Benchmark for hexagonal Ni2In (P63/mmc)

Lattice constant c
- calculated, DFT (r2SCAN): 5.19 Å
- calculated, DFT (PBEsol): 5.159 Å
- calculated, DFT (PBE): 5.257 Å
- lab: 5.123 Å

Lattice constant a
- calculated, DFT (r2SCAN): 4.268 Å
- calculated, DFT (PBE): 4.319 Å
- calculated, DFT (PBEsol): 4.245 Å
- lab: 4.189 Å

Volume
- calculated, DFT (PBE): 14.16 Å³/atom
- calculated, PW91: 14.08 Å³/atom
- calculated, DFT (r2SCAN): 13.6 Å³/atom
- calculated, MACE-MPA-0 (machine-learned potential): 14.12 Å³/atom
- calculated, mBEEF: 13.57 Å³/atom
- calculated, DFT (PBEsol): 13.46 Å³/atom
- calculated, LAK: 14.47 Å³/atom
- calculated, WC: 13.46 Å³/atom
- calculated, OFR2: 13.47 Å³/atom
- calculated, DFT-LDA: 13.09 Å³/atom
- calculated, hybrid DFT (HSE06): 13.64 Å³/atom
- calculated, optB88-vdW: 14.22 Å³/atom
- calculated, PET-MAD-S 1.6 (machine-learned potential): 13.59 Å³/atom
- calculated, SevenNet-0 (machine-learned potential): 14.04 Å³/atom
- lab: 12.97 Å³/atom (diffraction)
- lab: 13.56 Å³/atom (diffraction)